Simulation summary

## cubic YB6 (No. 221)
RPBE results
cell volume per atom: 10.0 Å^3/atom

## monoclinic CrP4 (No. 15)
rVV10 results
cell volume per atom: 15.6 Å^3/atom

## orthorhombic Li2SiO3 (No. 36)
revPBE+D3 results
cell volume per atom: 9.6 Å^3/atom
lab value: volume = 9.84 Å³/atom (diffraction)

## CsBiGeS4 (P21/c)
r2SCAN results
cell volume per atom: 29.7 Å^3/atom
lab value: volume = 28.72 Å³/atom (153 K, diffraction)

## orthorhombic HgSO4 (No. 31)
revPBE+D3 results
cell volume per atom: 13.2 Å^3/atom
lab value: volume = 12.65 Å³/atom (diffraction)

## magnesite (MgCO3)
PBEsol results
cell volume per atom: 9.3 Å^3/atom
lab value: volume = 9.32 Å³/atom (diffraction)

## alpha-Sr
LDA results
cell volume per atom: 48.6 Å^3/atom
lab value: volume = 56.32 Å³/atom (diffraction)

## huntite-type GdFe3(BO3)4
BEEF-vdW results
cell volume per atom: 10.4 Å^3/atom
lab value: volume = 9.87 Å³/atom (297 K, diffraction)

## BaFeSi4O10 (P4/ncc)
rVV10 results
cell volume per atom: 14.6 Å^3/atom
lab value: volume = 14.19 Å³/atom (diffraction)

## V5Si3 (I4/mcm)
optB88-vdW results
cell volume per atom: 13.1 Å^3/atom
lab value: volume = 13.21 Å³/atom (diffraction)

## monoclinic Y2Mo4O15 (No. 14)
r2SCAN results
cell volume per atom: 15.9 Å^3/atom
lab value: volume = 15.79 Å³/atom (293 K, diffraction)

## Tl2Ba2CaCu2O8 (I4/mmm)
RPBE results
cell volume per atom: 16.0 Å^3/atom
lab value: volume = 14.52 Å³/atom (diffraction)